Simulation summary

Crystal	Symmetry	Case	Method	Remark	Result	experimental value
IrSbP	P2_1/c, monoclinic	+3% biaxial strain in the (001) plane, other dimensions held	DFT (r2SCAN)	-	elastic strain energy 40.62 meV per atom; half-trace of the in-plane stress tensor (compression negative) 10.71 GPa	-
KTlCu2Cl4	I222, orthorhombic	-	DFT-PBEsol	-	ΘD (elastic) 132.7 K	-
Mg2Cd4S3Se3	P3m1, trigonal	at 1.5 GPa	DFT (r2SCAN)	-	volume per atom 25.5 Å³/atom	-
Mg2ScTaO6	R3	-	DFT (r2SCAN)	-	hole effective mass (harmonic mean over directions) 2.138 m0	-
Al2In2GaN5	R-3m	-	DD-PBE0+SOC	-	calculated lowest direct bandgap 2.848 eV	-
Cr2InGaO6	Pm	-	DFT-PBEsol	doubtful: the cells may differ in a second way, such as a distortion that only some of them made, so their differences needn't come from the stated change; without LO-TO splitting	highest-frequency Γ mode without LO–TO splitting 699 cm-1	-
ScIn2AlN4	Cmmm	-1% uniaxial strain along [001]	DD-RSH-CAM	-	calculated bandgap 2.19 eV	-
Rb2Li2ThO4	C2/m, monoclinic	-	DFT-PBEsol	-	εs 10.9	-
CaLaRu4P4	Cmmm, orthorhombic	-	DFT (r2SCAN)	-	formation energy per atom -1.09 eV per atom	-
roquesite (copper indium sulfide)	-	+2% biaxial strain in the (001) plane	PET-MAD-S 1.6 (machine-learned potential)	without LO-TO splitting	highest-frequency Γ mode without LO–TO splitting 307 cm-1	unstrained CuInS2 (I-42d): highest zone-centre phonon 328 cm⁻¹ (infrared spectroscopy)
MgCd2WO6	R3, rhombohedral	+4.5% shear strain between [0001] and [11-20]	DFT (r2SCAN)	-	average nearest-neighbour interatomic distance 1.986 Å; minimum distance from Mg to its nearest neighbors 2.021 Å	-
Zn3S2Se	R3m	-	DFT (r2SCAN)	without LO-TO splitting	highest-frequency Γ mode without LO–TO splitting 335 cm-1	-
CsCdBiCl6	P312, trigonal	-	DD-r2SCANH	-	calculated bandgap 6.68 eV	-
B5P3AsSb	R3m, rhombohedral	-	PET-OMat-S (machine-learned potential)	-	lowest zone-center optical phonon frequency (negative if imaginary) 88.82 cm-1	-
LaGd2Pb9	P-3m1, trigonal	-	PBEsol+U	-	density of electronic states g(E) within roughly 0.4 eV on either side of the Fermi level 0.610 states/eV per atom; spin polarization near EF 4.27 %; largest atomic spin magnetic moment 6.960 Bohr magnetons	-
ScGa2AlN4	Amm2	-	DFT (LDA)	-	hole effective mass (harmonic mean over directions) 1.682 m0	-
KTlI2	R3m, rhombohedral	+1.5% uniaxial strain along [11-20]	hybrid DFT (HSE06)	-	volume per atom 45.9 Å³/atom	-
MgBePb2P4	I-4, tetragonal	-	MS1	-	calculated bandgap 0.60 eV	-
cubic cadmium telluride	-	+2% biaxial strain in the (111) plane	vdW-DF2	-	volume per atom 40.4 Å³/atom	unstrained CdTe (F-43m): volume 34.01 Å³/atom (diffraction)
ordered Ga1.5Al1.5BP4	R3m, rhombohedral	-	DFT (r2SCAN)	-	volume per atom 18.2 Å³/atom	-
KTO	Pm-3m, cubic	started as Pm-3m	hybrid DFT (HSE06)	-	calculated bandgap 3.52 eV	band gap 3.4 eV
chromium mononitride	P6_3mc, hexagonal	on the lattice of MoN	DFT (r2SCAN)	doubtful	net spin moment 1.50 μB per atom	-
BiTlF6	R-3, rhombohedral	+2.4% biaxial strain in the (10-10) plane	DFT-PBEsol	-	elastic strain energy 2.025 meV per atom; half-trace of the in-plane stress tensor (compression negative) 0.763 GPa	-
barium aluminum niobate	Fm-3m, cubic	-	DFT-PBEsol	-	Voigt-Reuss-Hill Poisson ratio ν_VRH 0.250; vL (polycrystal) 6.914 km s⁻¹; S-wave velocity of the polycrystalline material 3.990 km s⁻¹; ΘD (elastic) 568.4 K	-